{"compound": "ordered CoGe0.625Si0.375", "space_group": "R3", "method": "LAK", "cell volume per atom [A^3/atom]": 12}
{"compound": "GeSi6C7", "space_group": "R3m", "system": "at 1.5 GPa", "method": "GFN1-xTB (tight binding)", "cell volume per atom [A^3/atom]": 12}
{"compound": "Ge", "space_group": "Ia-3", "method": "PET-OMAD-S (machine-learned potential)", "cell volume per atom [A^3/atom]": 21, "lab value": "Ge (Fd-3m): volume = 22.64 Å³/atom (298 K, diffraction)"}
{"compound": "In2GaAs3", "space_group": "P3m1", "method": "DFT-PBEsol", "cell volume per atom [A^3/atom]": 26}
{"compound": "ordered WTaS1.5Se2.5", "space_group": "P3m1", "method": "optB88-vdW", "cell volume per atom [A^3/atom]": 21}
{"compound": "LaGaGe", "space_group": "P-6m2", "method": "MACE-MPA-0 (machine-learned potential)", "cell volume per atom [A^3/atom]": 23}
{"compound": "ordered W0.5Mo0.5N", "space_group": "Pmm2", "method": "r²SCAN+rVV10", "cell volume per atom [A^3/atom]": 10}
{"compound": "NaAsF6", "space_group": "R-3", "method": "DFT-PBEsol", "cell volume per atom [A^3/atom]": 13}
{"compound": "zircon-type LuPO4", "space_group": "I41/amd", "system": "at 10 GPa", "method": "PET-OMAD-S (machine-learned potential)", "cell volume per atom [A^3/atom]": 11, "lab value": "LuPO4 (I41/amd) at ambient pressure: volume = 11.45 Å³/atom (diffraction)"}
{"compound": "CoCu2", "space_group": "Fm-3m", "method": "PET-OMat-S (machine-learned potential)", "cell volume per atom [A^3/atom]": 14}
{"compound": "PbSi3", "space_group": "P2/m", "method": "DFT-PBEsol", "cell volume per atom [A^3/atom]": 24}
{"compound": "TiNiAl2", "space_group": "I4/mmm", "system": "ε_[001] = +3%, uniaxial", "method": "DFT-PBE", "cell volume per atom [A^3/atom]": 14}